Simulation summary

[DFT-LDA] HgLiCsS2 [I-4m2, tetragonal]: atomic volume = 23.6 A^3/atom
[PBEsol+D3] InTl2KF4 [Pm, monoclinic] (remark: doubtful: the cell and its end members may not have kept one structure): ΔH_mix relative to KTl3F4 (Pm) and KIn3F4 (Pm) = 1.526 meV per atom
[HISS+SOC] SnAlInLa [Pmmm, orthorhombic] (remark: doubtful): N(E) within ~0.2 eV of E_F = 0.505 states/eV per atom, Fermi velocity averaged over the Fermi surface = 6.066 10⁵ m/s
[SevenNet-0+D3(BJ) (machine-learned potential)] AlAcSrO4 [I4mm, tetragonal]: E_form = -3.26 eV atom⁻¹
[DFT (PBEsol)] Ag2GeMoN4 [I-4, tetragonal] (remark: without LO-TO splitting): highest optical phonon frequency at Γ = 899 cm⁻¹
[DFT (r2SCAN)] ZnLi2F4 [I4/mmm, tetragonal]: atomic volume = 11.8 A^3/atom
[MS1] Ag2BaSiSe4 [I-42m, tetragonal]: E_form = -0.81 eV atom⁻¹
[HSEsol] CoV5 [P2/m, monoclinic]: atomic volume = 12.0 A^3/atom
[MACE-MPA-0 (machine-learned potential)] Na2LaO6I [R-3]: G_VRH = 46.20 GPa, Young's modulus E in the Hill approximation = 115.3 GPa, C11 = 140.5 GPa, C12 = 44.36 GPa, C13 = 46.50 GPa, C33 = 129.9 GPa
[HLE17] Mg2GeO4 [P-3m1]: calculated energy gap = 4.44 eV [experimental value: Mg2GeO4 (spinel, Fd-3m): optical gap 5.1 eV (film, spectroscopic ellipsometry)]
[DFT (PBEsol)] Al3CuIr4 [P4/mmm, tetragonal]: N(E) within ~0.2 eV of E_F = 0.370 states/eV per atom, G_VRH = 123.9 GPa, Young's modulus E in the Hill approximation = 319.1 GPa, C11 = 380.8 GPa, C12 = 186.0 GPa, C13 = 183.8 GPa
[PET-OMat-S (machine-learned potential)] CrSi2 (chromium disilicide) [P4/mmm, tetragonal] (remark: not the ground state): atomic volume = 13.6 A^3/atom [experimental value: CrSi2 (P6422): volume 12.02 Å³/atom (diffraction)]
[DFT (r2SCAN)] AlInLi2Se3S [Cm, monoclinic]: m_e* = 0.24 mₑ
[DFT (PBEsol)] VCrB4 [Pmmm]: N(E) within ~0.4 eV of E_F = 0.507 states/eV per atom, spin polarization P close to the Fermi level = 21.26 %, highest Gamma-point phonon wavenumber of the calculated cell = 961.3 cm⁻¹, maximum local spin moment = 0.832 Bohr magnetons, ΔH_mix relative to VB2 (P6/mmm) and CrB2 (P6/mmm) = -3.047 meV per atom
[PET-MAD-S 1.6 (machine-learned potential)] InCd2AgSe4 [I-42m, tetragonal]: atomic volume = 28.4 A^3/atom
[DFT (r2SCAN)] ordered Sn0.5Ge0.5 [P-3m1, trigonal]: lattice constant a = 4.311 Å, c-axis length = 7.210 Å, mass per unit volume = 5.476 g/cm3, mean nearest-neighbour distance = 2.626 Å, minimum distance from Sn to its nearest neighbors = 2.659 Å, longest center-to-vertex distance in the Sn coordination polyhedron = 2.749 Å
[DFT (PBEsol)] Al2Bi2BaO7 [R32, rhombohedral] (remark: doubtful): harmonic mean of the directional hole effective masses = 1.640 mₑ
[mBJ] AlZn2CuTe4 [I-42m, tetragonal]: calculated energy gap = 2.04 eV
[r²SCAN+SOC] ZnMoNb6 [I4/mmm, tetragonal]: atomic volume = 17.3 A^3/atom
[MACE-MPA-0 (machine-learned potential)] Cd3SnSe4 [I-42m], +2% uniaxial strain along [100], other dimensions held: elastic strain energy = 1.700 meV per atom, uniaxial normal stress (compression negative) = 0.841 GPa
[MACE-MPA-0 (machine-learned potential)] YCd2 [Fd-3m, cubic]: bulk modulus = 41 GPa
[DFT (PBEsol)] Co3Mn [R-3m, rhombohedral], constrained to the RuCo3 lattice (remark: doubtful): calculated energy gap = 0.00 eV
[DFT (PBEsol)] ordered Au2Te0.5Se2.5 [I4/m, tetragonal]: N(E) within ~0.2 eV of E_F = 0.421 states/eV per atom
[hybrid DFT (HSE06)] BeCd4SeTe4 [Imm2]: calculated energy gap = 1.62 eV
[DFT (PBEsol)] TaAs2 (tantalum diarsenide) [P6_422, hexagonal] (remark: doubtful): N(E) within ~0.2 eV of E_F = 0.501 states/eV per atom
[DFT (r2SCAN)] InAl2N3 [I-4m2], -1.5% uniaxial strain along [110]: calculated energy gap = 2.19 eV
[r²SCAN+SOC] PtZn2Ga [P4/mmm]: E_form = -0.33 eV atom⁻¹
[HSE06+D3] AsF3 (trifluoroarsine) [Ama2, orthorhombic] (remark: without LO-TO splitting): highest optical phonon frequency at Γ = 704 cm⁻¹
[r²SCAN-L] PdPt3 [Cmmm, orthorhombic]: N(E) within ~0.2 eV of E_F = 1.943 states/eV per atom, Fermi velocity averaged over the Fermi surface = 3.043 10⁵ m/s
[PET-MAD-S 1.6 (machine-learned potential)] Sc3As2S [Immm, orthorhombic], at 10 GPa (remark: without LO-TO splitting): highest optical phonon frequency at Γ = 320 cm⁻¹
[DFT (r2SCAN)] Mg2CaAs2 [P-3m1, trigonal], constrained to the CaMg2P2 lattice: mean nearest-neighbour distance = 2.659 Å, average As-site bond length (7 nearest neighbors) = 2.768 Å
[DFT (r2SCAN)] TiNbCu3Al [Amm2]: N(E) within ~0.2 eV of E_F = 0.728 states/eV per atom, isotropically averaged Drude plasma energy = 2.792 eV, directionally averaged resistivity–mean free path product = 17.95 10⁻¹⁶ Ω m²